crystal & space group & system & functional & remark & result & measured \\
\hline
(100)-oriented TiSi2-type RuAl$_{2}$ surface & - & 3.5-Å-thick slab & HLE16 & - & calculated band gap 0.00 eV & bulk RuAl2 (Fddd): band gap = 0.3 eV (polycrystal, 95% dense, Arrhenius fit of resistivity above 500 K) \\
NiCu$_{2}$ & P-3m1 & - & MS-B86bl & - & volume per atom 11.0 Å^3/atom & - \\
TiNb$_{8}$ & I4/mmm & - & GAM & - & DOS within ~0.4 eV of E$_{F}$ 1.535 states/eV per atom & - \\
MgGe2O5 & C2/c & - & r2SCAN meta-GGA & doubtful & harmonic average of the effective mass of holes over crystal directions 2.984 m_e & - \\
Ru$_{3}$Co$_{3}$Ni$_{2}$Al$_{4}$ & P2/m & - & r2SCAN meta-GGA & doubtful & volume per atom 12.1 Å^3/atom & - \\
Mn2Fe4GeGa & Amm2 & - & SevenNet-0 (machine-learned potential) & - & θ$_{D}$^el 321.1 K & - \\
Sb$_{3}$AsS$_{6}$ & P2$_{1}$/m & two-dimensional structure, 1 monolayer & SevenNet-l3i5+D3(BJ) (machine-learned potential) & - & cleaving energy 0.54 J m⁻² & - \\
(10-10)-oriented YAuO$_{2}$ surface & P6$_{3}$/mmc & 15.3-Å-thick slab & DFT (PBEsol) & - & EA 2.90 eV & - \\
(010)-oriented In$_{2}$PSb surface & Cm & 8.8-Å-thick slab & HISS+SOC & doubtful: it includes the strain energy of another functional's geometry & surface energy γ 0.55 J m⁻² & - \\
MnRuCoSi & F-43m & - & r2SCAN meta-GGA & - & DOS within ~0.4 eV of E$_{F}$ 0.548 states/eV per atom; spin polarization ratio near the Fermi energy 73.66 %; largest atomic spin magnetic moment 3.170 μB & - \\
Ba2HgAsSb & P21/m & (010) surface, 7.1 Å film & HLE16 & - & EA 3.36 eV & - \\
LaCoO$_{3}$ & Pnma & chlorine-on-oxygen substitution (site 1 of 2), dopant: Cl, 8.33% & optB86b-vdW & - & DOS within ~0.4 eV of E$_{F}$ 0.582 states/eV per atom; spin polarization ratio near the Fermi energy -39.63 %; total spin magnetic moment of the cell 4.772 μB; largest atomic spin magnetic moment 1.812 μB & - \\
La2Zn4SnGe3 & P-4m2 & - & r2SCAN+D3(BJ)-ATM+SOC & - & DOS within ~0.4 eV of E$_{F}$ 0.373 states/eV per atom & - \\
SnO2 & - & In substituting for Sn in a sheet, 1 in 12 & SevenNet-0 (machine-learned potential) & - & substitution energy 0.69 eV & - \\
Ge$_{6}$STe$_{5}$ & P1 & phosphorus-on-tellurium substitution (site 4 of 5), 1 in every 10 substituted & DFT-LDA & doubtful: it includes the strain energy of another functional's geometry & substitution energy 0.60 eV & - \\
Y2CN2O2 & P-3m1 & (11-20) surface, 3.7 Å film & r2SCAN meta-GGA & - & surface energy γ 0.96 J m⁻² & - \\
AlPt$_{13}$Pd$_{2}$ & Amm2 & dopants close together & r2SCAN+SOC & - & DOS within ~0.4 eV of E$_{F}$ 1.105 states/eV per atom & - \\
ScTiIr & P-62m & (10-10) surface, 3.8 Å film & vdW-DF3-opt1 & - & vacuum work function 3.19 eV & - \\
(110)-oriented Mg$_{4}$Pd$_{5}$Cu surface & P4/mmm & 8.9-Å-thick slab & HSE12 & doubtful: it includes the strain energy of another functional's geometry & surface energy γ 1.20 J m⁻² & - \\
(010)-oriented Cs$_{2}$BaI$_{4}$ surface & C2/m & 10.2-Å-thick slab & HISS & - & EA 1.84 eV & - \\
vysotskite (PdS) & P4$_{2}$/m & - & DFT (PBEsol) & - & calculated HOMO-LUMO energy gap ΔE$_{HL}$ 0.032 eV & - \\
stannite Cu$_{2}$CdGeSe$_{4}$ & I-42m & phosphorus-on-selenium substitution, 1 in every 16 substituted & MACE-MPA-0+D3(BJ) (machine-learned potential) & - & substitution energy 0.69 eV & - \\
L21 MnCo$_{2}$Ge & - & magnesium-on-germanium substitution, 1 in every 8 substituted & SevenNet-l3i5 (machine-learned potential) & - & substitution energy 1.03 eV & - \\
YRhAl$_{5}$ & P4/mmm & neutral helium in an interstitial position, 56-atom supercell, elemental reference states & DFT-LDA & doubtful: it includes the strain energy of another functional's geometry & defect formation enthalpy ΔH$_{f}$ 1.01 eV & - \\